Calculated properties

rutile chromium(IV) oxide(100) surface, 4.4 Å thick film
functional: DFT (PBEsol)
net spin moment: 0.7 μ_B/atom

hexagonal Ti₂PtPdGa₂ in P-6m2
functional: HISS
average DOS within approximately ±0.4 eV of the Fermi level: 0.442 states/eV per atom

cubic HfTiZn₂ in Fm-3m
functional: SCAN+rVV10
average DOS within approximately ±0.4 eV of the Fermi level: 0.543 states/eV per atom

orthorhombic Ag₁₂In₃Sn in Fmmm
functional: hybrid DFT (HSE06)
average DOS within approximately ±0.4 eV of the Fermi level: 0.266 states/eV per atom

tetragonal Pt₅Al(101) surface in P4/mmm, 10.8 Å thick film
functional: hybrid DFT (HSE06)
computed electronic band gap: 0.0 eV

monoclinic Sr₂TiPbO₆ in P2₁/c, neutral V_Pb center, simulation box of 40 atoms
functional: r²SCAN+rVV10
computed largest energy gap near the Fermi level: 1.027 eV
computed HOMO-LUMO gap: 1.027 eV

cubic ruthenium oxide in Pa-3
functional: MACE-MPA-0 (machine-learned potential)
formation energy per atom: -1.1 eV/atom
lab value: RuO2 (P42/mnm): formation enthalpy = -305.1 kJ/mol (298 K, Kubaschewski thermochemical tables)

TiPd5Si in P4/mmm, neutral Ti-on-Si antisite, 28-atom cell
functional: DFT (r2SCAN)
mean outward relaxation of the nearest neighbours around the defect: 0.052 angstrom
greatest distance moved by any host atom: 0.055 angstrom

hexagonal LiBeAs in P6₃mc
functional: PBEsol+D3(BJ)
electron band mass: 0.34 m_0

orthorhombic Co₂Pd₂Ni₃ in Imm2
functional: DFT (LDA)
net spin moment: 0.9 μ_B/atom

tetragonal Rh₄Co(110) surface in I4/m, 12.5 Å thick film
functional: DFT (r2SCAN)
average DOS within approximately ±0.2 eV of the Fermi level: 1.328 states/eV per atom
spin polarization near the Fermi level: -3.12 %
largest local spin magnetic moment μ_spin: 2.292 Bohr magnetons

orthorhombic silver(I) sulfide(001) surface in P2₁2₁2₁, 3.5 Å thick film
functional: PBEsol+D3
remark: doubtful: it includes the strain energy of another functional's geometry
E_surf: 0.9 J m⁻²

Ti2NiPd in Cmmm
functional: EAM (force field)
remark: doubtful: it relaxed to a cell whose proportions differ from the given one's by over 8%
bulk modulus B0: 128 GPa

tetragonal Fe₅CoPt₂ in I4/mmm, neutral Pt_Co center, simulation box of 32 atoms
functional: DFT (PBEsol)
average DOS within approximately ±0.4 eV of the Fermi level: 1.156 states/eV per atom
spin polarization near the Fermi level: -21.38 %
cell spin magnetic moment: 59.54 Bohr magnetons
largest local spin magnetic moment μ_spin: 2.670 Bohr magnetons

MgSc2Al9 in P4/mmm
functional: HISS
average DOS within approximately ±0.4 eV of the Fermi level: 0.299 states/eV per atom

orthorhombic Ga₂AlN₃ in C222₁, neutral V_Ga center (site 1 of 2), relative to the pure elements, supercell of 48 atoms
functional: DFT (LDA)
remark: doubtful: it includes the strain energy of another functional's geometry
E_form: 7.8 eV

tetragonal LaY₂AlC in P4/mmm
functional: TM
average DOS within approximately ±0.4 eV of the Fermi level: 0.571 states/eV per atom

Ag2GeS2Te in Imm2, (010) surface, 5.9 Å film
functional: DFT (PBEsol)
E_surf: 0.3 J m⁻²

trigonal LiSrCrF₆ in P312, neutral Srᵢ center, simulation box of 27 atoms
functional: hybrid DFT (HSE06)
remark: doubtful
computed largest energy gap near the Fermi level: 3.111 eV

B19 TiPd in Pmma, (100) surface, 11.3 Å film
functional: DFT (PBEsol)
average nearest-neighbor distance: 2.654 angstrom
film thickness (nucleus to nucleus): 8.987 angstrom
closest atom–atom distance: 2.617 angstrom

monoclinic AgInSe₂O₈ in C2/m, N_O center (site 2 of 3), 1 out of 32
functional: DFT (PBEsol)
substitution energy E_sub: 4.1 eV

tetragonal WIr₅Al₄(110) surface in P4/mmm, 6.2 Å thick film
functional: rev-vdW-DF2
work function: 5.2 eV

monoclinic Ge₇Si₃C₄ in Cm, neutral V_Ge center (site 5 of 7), relative to the pure elements, supercell of 42 atoms
functional: hybrid DFT (HSE06)
remark: doubtful: it includes the strain energy of another functional's geometry
E_form: -0.8 eV

tetragonal AgCu₂MnSe₄ in I-42m, S_Se center, 6.25% S doping
functional: PBEsol+DMFT
largest long-lived d-shell local moment in the paramagnetic state: 2.774 Bohr magnetons
largest instantaneous d-shell magnetic moment: 3.171 Bohr magnetons

MoCr2 in P63/mmc, (10-10) surface, 12.4 Å film
functional: hybrid DFT (HSE06)
work function: 4.5 eV

Rh6In3B2Sn2 in P-62m, neutral In vacancy, 26-atom cell, from the pure elements
functional: DFT (r2SCAN)
E_form: 2.7 eV

tetragonal Zr₂Pd₉Ga in P4/mmm
functional: DFT (PBEsol)
average DOS within approximately ±0.4 eV of the Fermi level: 0.386 states/eV per atom

rhombohedral AuAlS₂ in R-3m
functional: HSEsol
computed minimum direct band gap: 2.973 eV

rhombohedral MgLa₂SiO₆ in R-3
functional: DFT (r2SCAN)
lattice parameter a: 5.399 angstrom
lattice constant c: 13.14 angstrom

monoclinic CsCu₂Cl₂I in P2₁/m
functional: DFT (r2SCAN)
V/N: 29 A^3/atom

trigonal Cs₂SrMnBr₆ in P-3m1, neutral Mnᵢ center, simulation box of 30 atoms
functional: DFT (r2SCAN)
greatest distance moved by any host atom: 1.186 angstrom

monoclinic Ag₄Al₇ in C2/m
functional: HSE12s
average DOS within approximately ±0.4 eV of the Fermi level: 0.272 states/eV per atom